With DFT-LDA, we obtain for GaKTe2 in I4/mcm an atomic volume of 29.2 Å3/atom. With PET-OMAD-S (machine-learned potential), we obtain for AuK2P in Cmcm an atomic volume of 27.2 Å3/atom. When AuK2P (Cmcm) is measured, the volume is 27.90 Å³/atom (diffraction).